Computed values

Within DFT (r2SCAN), Zr7TcO16 [P1, triclinic] is found to have a density of 6.01 g/cm3, a signed distance to the hull of all other phases (positive above) of 51 meV per atom and an E_coh per atom of 7.25 eV/atom.
Within DFT (r2SCAN), Li4Mg [R-3m, rhombohedral] is found to have a calculated energy gap of 0.0 eV.
Within r2SCAN+rVV10, Hg5Se4S [R3m] is found to have a density of 7.93 g/cm3, a signed distance to the hull of all other phases (positive above) of 32 meV per atom, an E_coh per atom of 1.98 eV/atom and a density of states at the Fermi energy of 0.01 per eV per atom.
Hydrogen at an interstitial site (H(i)) in Fe7Co [Im-3m, cubic] was studied in DFT (r2SCAN), where its Eb of one added H atom equals -0.15 eV, its relaxation volume Ω_rel of an interstitial hydrogen atom equals 2.4 Å3, its change in total magnetization of the cell upon insertion of one H atom equals -0.43 μB and its drop in the cell's total magnetization with one H atom added equals 0.43 μB.
Pt5Ge2 [C2/c, monoclinic] was studied in DFT (PBEsol), where its density equals 16.77 g/cm3, its signed distance to the hull of all other phases (positive above) equals 22 meV per atom and its density of states at the Fermi energy equals 0.57 per eV per atom.
A (11-20) slab of CdZn4S5 [P3m1, trigonal] was studied in HSE06, as a correction to r2SCAN+rVV10, where its HSE06 E_vac − E_VBM at the most stable surface equals 6.31 eV and its EA (HSE06) equals 3.65 eV.
Within DFT (r2SCAN), a (012) slab of SrAu2P4 [Fddd, orthorhombic] is found to have a surface formation energy of 0.6 J m⁻².
A (101) slab of Cu15Mg8Ge8MoTe32 [I-4, tetragonal] was studied in r2SCAN+rVV10, where its surface formation energy equals 0.5 J m⁻².
AgIn2 [Fm-3m, cubic] was studied in DFT (r2SCAN), where its average vacancy-set energy equals 0.62 eV.
Ag5In3 [C2/c] was studied in DFT (r2SCAN), where its volume per atom equals 19 Å³ per atom.
Within r2SCAN+rVV10, Ge4Se3S [P-1, triclinic] is found to have a density of 5.04 g/cm3, a signed distance to the hull of all other phases (positive above) of 31 meV per atom and an E_coh per atom of 3.65 eV/atom.
K2PbCr2O8 [R-3m, rhombohedral] was studied in r2SCAN+rVV10, without spin-orbit coupling, averaged at 300 K, over all directions, where its average hole effective mass equals 5.55 m0.
BaGaAlO4 [C2] was studied in hybrid DFT (HSE06), where its net magnetic moment μ equals 0.0 μB/atom.
In7Ga8Al16CrO48 [C2, monoclinic] was studied in DFT (r2SCAN), where its K0 equals 124 GPa.
M'-YTaO4 [P2/c] was studied in hybrid DFT (HSE06), where its calculated smallest direct band-gap energy Eg,dir equals 6.15 eV, its calculated energy gap including spin-orbit interaction equals 5.74 eV, its density equals 7.53 g/cm3 and its signed distance to the hull of all other phases (positive above) equals -61 meV per atom. Measurements on YTaO4 (P2/c) find a band gap of 5.1 eV (powder, absorption edge and luminescence excitation). Measurements on YTaO4 (C2/c) find a band gap of 5.0 eV (transmittance). Measurements on YTaO4 (M' monoclinic, P2/c) find a density of 7.55 g/cm³ (lightly doped phosphor).
SrBi2O6 [P-31m, trigonal] was studied in r2SCAN+rVV10, where its shear modulus equals 39 GPa and its Young modulus equals 101 GPa.
Within r2SCAN+U, LiMn4O8 [P212121, orthorhombic] is found to have a highest magnetic moment on any atom of 3.36 μB, a magnetization of 0.00 T and an energy advantage of parallel spin alignment over the best alternative arrangement of -5 meV per magnetic atom.
Within DFT (r2SCAN), ZrNi4Ge2 [P42/mnm, tetragonal] is found to have a K0 of 185 GPa.
BiSc15Mo8O48 [Fmm2, orthorhombic] was studied in r2SCANh, where its net magnetic moment μ equals 0.0 μB/atom.
Within DFT (r2SCAN), a (01-18) slab of TiNbC2 [R-3m, rhombohedral] (remark: on (01−18), with the saddle 0.12 eV below the gas) is found to have a r2SCAN H2O(g) dissociative chemisorption barrier of 0.00 eV.
Within r2SCAN+rVV10, without spin-orbit coupling, averaged at 300 K, over all directions, Sr2SiS4 [P21/m, monoclinic] is found to have an average hole effective mass of 1.15 m0.
A (110) slab of Ta3Nb2 [I4/mmm, tetragonal] was studied in r2SCAN+rVV10, where its electron work function equals 4.8 eV.
Mn2Fe5Al [P4/mmm] was studied in DFT (r2SCAN), where its average vacancy-set energy equals 2.01 eV.
A (001) slab of LiBeBO3 [P-1, triclinic] was studied in r2SCAN+rVV10, where its EA (semi-local DFT) equals -0.18 eV and its depth of the valence band maximum below the vacuum level in semilocal DFT equals 6.81 eV.